Simulation summary

compound & symmetry & theory & remark & result & experiment \\
\hline
ZrNF & P21/c & G0W0 with the Bethe-Salpeter equation (from r²SCAN) & estimated for the indirect exciton, with the direct one at 3.61 eV & computed optical band gap (G0W0-BSE) 3.15 eV & - \\
CsDy(C2O4)(SO4)·H2O & P21/c, no. 14 & G0W0 with the Bethe-Salpeter equation (from r²SCAN) & 4f levels left out & computed optical band gap (G0W0-BSE) 4.29 eV; G0W0-BSE energy of the first direct exciton 4.30 eV; computed Eb of the optical-gap exciton 3.02 eV & - \\
double perovskite WMgBa2O6 & Fm-3m, no. 225 & G0W0 with the Bethe-Salpeter equation (from r²SCAN) & - & computed optical band gap (G0W0-BSE) 3.83 eV; G0W0-BSE energy of the first direct exciton 3.89 eV; computed Eb of the optical-gap exciton 1.04 eV & - \\
BiSb3S6 & Pmc21, no. 26 & G0W0 with the Wannier-Mott model (from r²SCAN) & with the binding by the Wannier-Mott model & computed optical band gap (G0W0-BSE) 1.81 eV; G0W0-BSE energy of the first direct exciton 1.81 eV & - \\
Mg2K2O3 & P21/c, no. 14 & G0W0 with the Bethe-Salpeter equation (from r²SCAN) & - & computed optical band gap (G0W0-BSE) 5.15 eV; G0W0-BSE energy of the first direct exciton 5.15 eV; computed Eb of the optical-gap exciton 0.66 eV & - \\
ilmenite-type MgGeO3 & R-3 & G0W0 with the Bethe-Salpeter equation (from r²SCAN) & estimated for the indirect exciton, with the direct one at 6.74 eV & computed optical band gap (G0W0-BSE) 6.61 eV & MgGeO3 (Pbca): optical gap = 5.68 eV (polycrystal, 295 K, diffuse reflectance) \\
HfMgO3 & R3c, no. 161 & G0W0 with the Bethe-Salpeter equation (from r²SCAN) & - & computed optical band gap (G0W0-BSE) 7.00 eV; G0W0-BSE energy of the first direct exciton 7.02 eV; computed Eb of the optical-gap exciton 0.67 eV & - \\
orthorhombic Mo2ZrO8 & - & G0W0 with the Bethe-Salpeter equation (from r²SCAN) & estimated for the indirect exciton, with the direct one at 4.16 eV & computed optical band gap (G0W0-BSE) 4.02 eV & - \\